First-principles data

1. Cu3Au-type Ir₃V, substitutional Ti on the vanadium site (Ti_V), 1 in 8: PBEsol density of states within about 0.4 eV of the Fermi level 0.611 states/eV per atom
2. InScO₃ (space group R3), neutral missing O atom (v_O) (site 2 of 2), 40-atom cell, from the pure elements: PBEsol formation energy 3.87 eV
3. Cu₂BaSe₂ (space group Pnma): r2SCAN theoretical band gap 0.99 eV [lab value: band gap 1.63 eV (diffuse reflectance)]
4. Sn₃Au (space group C2), neutral Sn antisite on the Au site (Sn_Au), 32-atom cell, Sn-rich: LDA (remark: doubtful: it includes the strain energy of another functional's geometry) formation energy 0.18 eV
5. Pt₂YbB (space group P6₂22), (112̄0) surface plane, 3.6 Å film: r2SCAN (remark: doubtful) density of states within about 0.2 eV of the Fermi level 2.160 states/eV per atom
6. AgIr₂Mg₆ (space group P3̄m1), substitutional Al on the Mg site (Al_Mg) (next to 4 Ir and 10 Mg), 1 in 24: PBEsol density of states within about 0.4 eV of the Fermi level 0.401 states/eV per atom
7. CuLaBaS₃ (space group Pnma), substitutional As on the S site (As_S) (site 1 of 3), 1 in 24: HSE06 theoretical widest gap near the Fermi level 1.066 eV, theoretical gap between filled and empty levels 0.721 eV, net spin moment of the cell 1 μB, largest spin moment on one atom 0.193 μB
8. In₅P₃Sb₂ (space group C2), (100) surface plane, 19.4 Å film: r2SCAN surface energy 0.79 J/m²